| compound | symmetry | case | theory | remark | result | observed |
|---|---|---|---|---|---|---|
| K6Ir2O9 | P21/c | - | DFT-r2SCAN | the crystal is unstable | O2 release energy 1.39 eV per molecule | - |
| TcSb2 | Pnnm | - | DFT-PBEsol | - | G 54 GPa; Young's modulus 140 GPa | - |
| FeCo3Al2 | P-3m1 | - | DFT-r2SCAN | - | G 118 GPa; Young's modulus 293 GPa | - |
| NaLi2Sr8Cu2Si4Cl5 | R-3m | - | r2SCAN+rVV10 | - | E_f -1.27 eV atom⁻¹ | - |
| NaBa8Al12SbO24 | Pm-3m | - | DD-r2SCANH with spin-orbit coupling | - | computed band gap 2.16 eV | - |
| Ti2AuC MAX phase | - | - | DFT-r2SCAN | - | bulk modulus B 172 GPa | - |
| Sr15Co2Sc2Ti6O35 | P-1 | - | DFT-r2SCAN | - | mass density 5.05 g/cm³; energy relative to the most stable decomposition products 15 meV per atom; E_coh 5.96 eV atom⁻¹ | - |
| SrPbSe2 | R-3m | - | r2SCAN+rVV10 | - | mass density 6.29 g/cm³; energy relative to the most stable decomposition products 25 meV per atom; E_coh 4.12 eV atom⁻¹ | - |
| PtRuO4 | Cmmm | - | DFT-r2SCAN | without spin-orbit coupling | computed band gap 0.00 eV | - |
| TlInUS3 | Cmcm | - | DFT-HSE06 | - | computed band gap 0.32 eV | - |
| MgGeO3 (magnesium metagermanate) | R3c | - | r2SCAN+rVV10, without spin-orbit coupling, over all directions | - | conduction-band effective mass 0.40 m_e | - |
| TaNbPb | P4/nmm | - | DFT-r2SCAN | - | bulk modulus B 74 GPa | - |
| Ca12Ga8Al3Si12AsN36 | P1 | - | DFT-HSE06 | - | computed band gap 3.63 eV | - |
| Li2MgSiTe2Se2 | C2 | - | r2SCAN+rVV10 | - | E_f -0.91 eV atom⁻¹ | - |
| Si19C20 | P31m | - | DFT-r2SCAN | - | computed band gap 2.16 eV | - |
| Cu16CdGa15Se16S15At | P1 | - | DFT-PBEsol | - | total magnetic moment per atom 0.00 μ_B/atom | - |
| SnSe2 (tin diselenide) | Fdd2 | (110) slab | RPBE | relaxed again to a c axis 32% longer than its try's | H adsorption energy (RPBE) 0.55 eV | - |
| SiTe2 | P63mc | - | r2SCAN+D4 | - | bulk modulus B 30 GPa | - |
| CdGaBr3 | Pnma | - | DFT-HSE06 | - | computed band gap 3.28 eV | - |
| AgTaO3 (silver tantalate) | Pnma | - | DFT-r2SCAN | - | cell volume per atom 12.1 Å^3/atom | AgTaO3 (R3c): volume = 12.10 Å³/atom (diffraction) |
| LaRu3B2 | P6/mmm | (11-21) surface | RPBE | - | DFT-RPBE adsorption energy Ead of molecularly adsorbed N2 -0.92 eV | - |
| Ba5MgSc2Mo2O15 | Immm | - | DFT-HSE06 | - | E_f -2.88 eV atom⁻¹ | - |
| La5RhTe4 | C2/m | - | r2SCAN+rVV10 | - | cell volume per atom 32.7 Å^3/atom | - |
| NiInSn2 | Cmce | - | DFT-r2SCAN | - | E_f -0.06 eV atom⁻¹ | - |
| Al4RhF15 | R-3c | - | DFT-r2SCAN | - | bulk modulus B 51 GPa | - |
| BiSnNb2S4 | P21/c | - | r2SCAN+rVV10 | - | cell volume per atom 21.5 Å^3/atom | - |
| K4Hg2PoSe | Amm2 | - | r2SCAN+rVV10 | - | computed band gap 0.05 eV | - |
| K17Mg9CdOF35 | I4mm | - | DFT-HSE06 | - | computed band gap 4.44 eV | - |
| Cd5ZnO6 | C2/m | - | r2SCAN (on a learned potential's structures, which DFT didn't relax again where its forces were small, with any size correction from that potential's own relaxations) | - | migration energy for vacancy-mediated O diffusion along the most favorable pathway 1.11 eV | - |
| Y4Zr5W2C8 | P2/m | - | DFT-r2SCAN | - | E_f -0.68 eV atom⁻¹ | - |
| Ac3SbAsN | Pnma | - | r2SCAN+rVV10 | - | cell volume per atom 31.8 Å^3/atom | - |
| GdLu7Mo12O48 | P1 | - | DFT-HSE06 | - | computed band gap 5.47 eV | - |